Zr<sub>2</sub>WSiO<sub>8</sub> [R3m, no. 160], uniaxially strained by +0.75% along [0001] / MACE-MPA-0 (machine-learned potential) / energy relative to the unstrained cell: 0.217 meV/atom / uniaxial stress, positive in tension: 0.354 GPa
SrCaPI [Pmm2, no. 25] / HSE / calculated smallest direct gap: 1.870 eV
CaTi2Ga2 [P4/nmm], on the lattice of CaTi2Pb2 / GGA-PBEsol / largest spin moment on one atom: 0.926 μB
HfSSe, sheet / GGA-PBEsol / ionization energy: 5.75 eV
ZnSe (zinc selenide), ε<sub>biax</sub> = +3% in the (001) plane / GW (G0W0@PBE) / calculated smallest direct gap: 2.105 eV; vs measured: unstrained ZnSe (cubic, F-43m): band gap = 2.8 eV
AgTe<sub>2</sub>Se [I4/mmm, no. 139] / WC / mean Fermi velocity: 7.619 10⁵ m/s
Mo (molybdenum) / WC / density of states within about 0.2 eV of the Fermi level: 0.631 states/eV per atom / mean Fermi velocity: 7.721 10⁵ m/s
ordered In<sub>0.5</sub>Ga<sub>0.5</sub>N [Cm, no. 8], uniaxially strained by +1.5% along [100] / GGA-PBE (remark: doubtful: the gap is so narrow that the bands may be inverted) / hole mass (harmonic mean over directions): 0.125 m_e
ordered W<sub>0.75</sub>Mo<sub>0.25</sub>Te<sub>2</sub> [P-6m2, no. 187] / PBE0@PBE / calculated smallest direct gap: 1.982 eV
TiN [P63/mmc] / vdW-DF-cx (remark: doubtful: it includes the strain energy of another functional's geometry) / formation energy: -1.91 eV per atom; vs measured: TiN (Fm-3m): formation enthalpy = -338.1 kJ/mol (298 K)
Ta<sub>6</sub>C<sub>5</sub> [C2/m, no. 12] / r²SCAN / density of states within about 0.4 eV of the Fermi level: 0.307 states/eV per atom
TaNbS<sub>5</sub> [Pm, no. 6] / r²SCAN / density of states within about 0.2 eV of the Fermi level: 0.539 states/eV per atom
Mg<sub>2</sub>TlGaI<sub>8</sub> [Cmmm, no. 65] / SevenNet-0 (machine-learned potential) (remark: doubtful: it relaxed to a cell whose proportions differ from the given one's by over 8%) / volume: 40.7 Å³ per atom
Pb<sub>6</sub>SnSe<sub>7</sub> [I4/mmm, no. 139] / GFN1-xTB (tight binding) / lowest optical phonon at the zone centre (negative if imaginary): -41.72 cm⁻¹
SnGe<sub>3</sub>Se<sub>2</sub>Te<sub>2</sub> [Pm, no. 6] / rVV10 / lattice constant a: 4.614 Å / lattice constant b: 4.183 Å / lattice constant c: 11.80 Å / density: 5.468 g/cm³ / mean distance to the nearest neighbour: 2.741 Å / β of the conventional cell: 90.84 °
CrNbCN [R3m] / GGA-PBE (remark: doubtful) / density of states within about 0.2 eV of the Fermi level: 0.306 states/eV per atom / spin polarisation near the Fermi level: -25.60 %
L12 MnZn<sub>3</sub> [Pm-3m, no. 221], ferromagnetically ordered / r²SCAN (remark: doubtful: it includes the strain energy of another functional's geometry) / formation energy: -0.09 eV per atom
PtPdSi [P-62m, no. 189], ε<sub>biax</sub> = -1.5% in the (0001) plane, all other strains zero / SevenNet-l3i5 (machine-learned potential) (remark: without LO-TO splitting) / highest zone-center phonon: 377 cm⁻¹
Sn<sub>2</sub>PO<sub>4</sub>Cl [Ama2, no. 40], ε<sub>biax</sub> = +0.8% in the (001) plane / GGA-PBEsol / hole mass (harmonic mean over directions): 0.675 m_e / energy relative to the unstrained cell: 0.359 meV/atom / mean in-plane stress, positive in tension: 0.657 GPa
BaZrSb<sub>6</sub> [C2/m, no. 12], ε<sub>biax</sub> = +1.2% in the (001) plane / GGA-PBE / volume: 32.7 Å³ per atom
KYSn<sub>2</sub>O<sub>6</sub> [Amm2, no. 38], Amm2 starting geometry / r²SCAN / formation energy: -2.33 eV per atom
KCr<sub>4</sub>F<sub>13</sub> [I-4, no. 82] / PBE+U / magnetic moment: 0.00 μB per atom
CaSrHf2O6 [P4/mmm], at 10 GPa / GGA-PBEsol / calculated band gap: 3.80 eV
NiAs-type niobium monosulfide / PET-OMAD-S (machine-learned potential) (remark: doubtful: it relaxed to a cell whose proportions differ from the given one's by over 8%) / bulk modulus: 179 GPa